Calculated properties

Within r²SCAN+rVV10, a (121)-oriented orthorhombic PtBi3O7 surface (C222_1) is found to have a γ_surf of 0.84 J/m^2. Within r²SCAN+rVV10, triclinic Bi4Zn3Sb2 (P-1) is found to have a ρ_calc of 8.54 g cm⁻³, a cohesive energy E_c of 2.19 eV per atom and a density of states at the Fermi energy of 0.265 per eV per atom. Within RPBE, the (010) surface of CuBeGaSe3 (Cm) is found to have an adsorption energy of atomic hydrogen at the GGA-RPBE level of 0.60 eV. cubic InY3C (Pm-3m) (face: (1 1 0)) was studied in DFT (r2SCAN), where its surface energy of the most stable (110) termination equals 1.32 J/m^2 and its electron work function ϕ of the (110) facet in its energetically favoured termination equals 2.90 eV. orthorhombic AlMgSc3 (Cmcm) was studied in DFT (PBEsol), where its atomic volume equals 21.1 Å^3/atom. Within r²SCANh, triclinic Ir7GaBi8O32 (P1) is found to have an atomic volume of 12.5 Å^3/atom. Within DFT (r2SCAN), monoclinic Os2La5O12 (C2/m) is found to have a rigidity modulus of 60 GPa and a tensile modulus of 159 GPa. monoclinic AlZn16Mg7As16 (C2/m) was studied in B3LYP, where its ρ_calc equals 5.04 g cm⁻³ and its signed distance to the hull of all other phases (positive above) equals 87 meV per atom. orthorhombic FeN2 (Pnnm) was studied in DFT (r2SCAN), where its ΔE = E(FM) − E(lowest order, noncollinear included) equals 0.0 meV per magnetic atom. Within DFT (r2SCAN), tetragonal MgLiKTe2 (I-4m2) is found to have an enthalpy of formation of -1.22 eV per atom. Ga3AlN4 (Cm) was studied in r²SCANh, where its enthalpy of formation equals -0.92 eV per atom. M-YTaO4 (C2/c) was studied in hybrid DFT (HSE06), where its calculated direct gap E_g^dir equals 5.91 eV. In experiments on YTaO4 (C2/c), the band gap is 5.0 eV (transmittance). Be35MoO36 (P3m1) was studied in r²SCAN0, where its enthalpy of formation equals -2.90 eV per atom. monoclinic FeSiB (C2/m) was studied in DFT (r2SCAN), where its ρ_calc equals 5.25 g cm⁻³, its signed distance to the hull of all other phases (positive above) equals 56 meV per atom, its cohesive energy E_c equals 5.34 eV per atom and its density of states at the Fermi energy equals 0.09 per eV per atom. clinopyroxene CaZnGe2O6 (C2/c) was studied in r²SCAN (on a learned potential's structures, which DFT didn't relax again where its forces were small, with any size correction from that potential's own relaxations) (remark: here with no correction for the supercell's size), where its 3D percolation barrier for vacancy-mediated O migration equals 2.52 eV. Within DFT (r2SCAN), the (101) surface of CsSrP (Pnma) is found to have a γ_surf of 0.32 J/m^2.